Computed values

According to DFT-LDA, a two-dimensional (2D) nanosheet of monoclinic Bi2Sb4Te9 [C2/m] (layer number N = 1) has a computed minimum direct band gap of 1.002 eV. In experiments on bulk CdTe (sphalerite, F-43m), the band gap is 1.5 eV (at Γ). At the LAK level, the (110) surface of zinc-blende CdTe [F-43m] (7.0 Å film) shows a computed minimum direct band gap of 1.824 eV. According to HSE06 hybrid DFT, the (010) monoclinic Bi2Sb2S3Te3 surface [Cm] (4.1 Å thick) has a computed minimum direct band gap of 2.152 eV. When AlN (P63mc) is measured, the band gap is 6.2 eV (2H, direct). At the DFT (PBE) level, wurtzite AlN [P63mc] shows a computed minimum direct band gap of 4.358 eV. At the DFT-LDA level, a (100) film of HfO2 (about 9 Å thick, with Zr for the outermost Hf) shows a computed minimum direct band gap of 2.995 eV. At the HSE06@PBE level, the (11-20) rhombohedral GeSiC2 surface [R3m] (6.3 Å slab, dangling bonds saturated with H) shows a computed minimum direct band gap of 3.498 eV. As measured, bulk ZnS (6H, P63mc) has a band gap of 3.84 eV. At the HSE06@PBE level, the (10-10) 6H-ZnS surface (7.8 Å thick) shows a computed minimum direct band gap of 1.992 eV. Measurements on TiO2 (anatase, I41/amd) find a smallest direct gap of 3.98 eV (experiment quoted from earlier work). At the HSE06 hybrid DFT level, orthorhombic TiO2 [Pnma] shows a computed minimum direct band gap of 4.928 eV.